BaSr2Co2O6 (I4/mmm) was studied in PBE+U, where its enthalpy of formation equals -2.30 eV/atom. Within PBE, lanthanum yttrium oxide (P3m1) (ε_biax = +1.2% in the (0001) plane) is found to have an effective mass of electrons of 1.02 m0. Within PBE, FeCoPd2 (Cmmm) is found to have a volume of 13.6 Å^3/atom. Within PBE+D3(BJ), Al2B2N3As (R3m) is found to have a calculated energy gap of 0.00 eV. rock-salt CsBr (Fm-3m) was studied in PET-OMAD-S (machine-learned potential), where its volume equals 46.4 Å^3/atom. Within SevenNet-0 (machine-learned potential), VFeNi6 (Cmmm) is found to have a min. optical phonon freq. at Γ (imag. as negative) of 112.6 cm⁻¹. GdGa2AlO6 (R3) was studied in PBEsol (remark: doubtful), where its m_h* (harmonic average over directions) equals 3.663 m0. Within rSCAN, MoAl5 (P6_322) is found to have a density of states within about 0.4 eV of the Fermi energy of 0.172 states/eV per atom. Y3CdAlS7 (P6_3) was studied in PBE (remark: doubtful: it includes the strain energy of another functional's geometry), where its enthalpy of formation equals -1.63 eV/atom. Ti3MoIrCu5 (Amm2) (at 8 GPa) was studied in r2SCAN, where its volume equals 13.2 Å^3/atom. Within PBEsol, Sr2NbSnO6 (P4/m) is found to have a density of states within about 0.2 eV of the Fermi energy of 0.337 states/eV per atom. LiScN2Cl2 (P21/c) was studied in PET-MAD-S 1.6 (machine-learned potential), where its bulk modulus B_0 equals 42 GPa. FeAsCl (Pmn2_1) (at 7.5 gigapascals) was studied in PBE, where its volume equals 15.5 Å^3/atom. Within HSE06, CdS (P63mc) (on the lattice of CdSe) is found to have a calculated energy gap of 1.94 eV. In experiments on unstrained CdS (P63mc), the band gap is 2.4 eV (295 K). Within r2SCAN, TiNiSi2 (P4/mmm) is found to have a density of states within about 0.2 eV of the Fermi energy of 0.448 states/eV per atom. rutile (titanium dioxide) (ε_biax = +2.25% in the (001) plane) was studied in WC, where its volume equals 10.7 Å^3/atom. In experiments on unstrained TiO2 (P42/mnm), the volume is 10.41 Å³/atom (diffraction). Zr2TiN3 (P21/m) was studied in SevenNet-0 (machine-learned potential), where its Hill shear modulus equals 109.2 GPa and its Young's modulus (Voigt–Reuss–Hill average) equals 288.6 GPa. LaY4N5 (R-3m) (ε_biax = -1% in the (0001) plane) was studied in HSE06, where its calculated energy gap equals 0.92 eV. Within PET-MAD-S 1.6 (machine-learned potential), antiperovskite La3AlC (ε_biax = +1.5% in the (001) plane) is found to have a strain energy E_s of 5.370 meV per atom and a direction-averaged in-plane stress σ_ip (positive for tension) of 2.017 GPa. Within PBE0@PBE, ordered Sn0.125Ge0.875Se (Cm) (ε_biax = +2.4% in the (001) plane) is found to have a calculated minimum direct band gap of 2.361 eV. Within LDA, ZrTiSe4 (P-4m2) is found to have a volume of 21.9 Å^3/atom. When ZrTiSe4 (P2/m) is measured, the volume is 23.13 Å³/atom (diffraction). Within PBEsol, LuVS4 (I41/amd) (-1% uniaxial strain along [110]) is found to have an effective mass of electrons of 0.50 m0. Within PBE, Pt4Pd (R-3m) is found to have a volume of 15.5 Å^3/atom. LaCo3B4O12 (R32) (ε_biax = +1% in the (0001) plane) was studied in PBEsol (remark: doubtful), where its m_h* (harmonic average over directions) equals 2.149 m0. Within GFN1-xTB (tight binding), ordered Sn0.125Ge0.75Si0.125 (Cm) (ε_biax = -3% in the (001) plane) is found to have a volume of 24.2 Å^3/atom. Within vdW-DF-cx, rock-salt rubidium hydride (Fm-3m) (ε_biax = -0.75% in the (001) plane) is found to have a m_h* (harmonic average over directions) of 0.886 m0, a strain energy E_s of 0.311 meV per atom and a direction-averaged in-plane stress σ_ip (positive for tension) of -0.241 GPa. ordered Sn0.25Si0.25Ge0.5 (P3m1) was studied in PBE+SOC, where its calculated energy gap equals 0.00 eV. Sr2TiNbO6 (P4/mmm) (ε_biax = +3% in the (001) plane) was studied in PET-OMat-S (machine-learned potential), where its volume equals 13.6 Å^3/atom. Within PBEsol, molybdenum tetraboride (Immm) (ε_biax = +2% in the (001) plane) is found to have a volume of 8.7 Å^3/atom. In3Al2As5 (R3m) (+2% biaxial strain in the (0001) plane, other dimensions held) was studied in GFN1-xTB (tight binding), where its strain energy E_s equals 7.534 meV per atom and its direction-averaged in-plane stress σ_ip (positive for tension) equals 2.306 GPa. RhNiAl2 (P4/mmm) (uniaxial strain ∥ [001]: +1.2%) was studied in r2SCAN, where its density of states within about 0.2 eV of the Fermi energy equals 0.410 states/eV per atom and its average band velocity magnitude at E_F equals 4.794 10⁵ m/s. GaAlO3 (R32) was studied in HSE06@PBE, where its calculated minimum direct band gap equals 5.890 eV. When GaAlO3 (alloy, R-3c) is measured, the band gap is 6.45 eV (film, XPS energy-loss onset).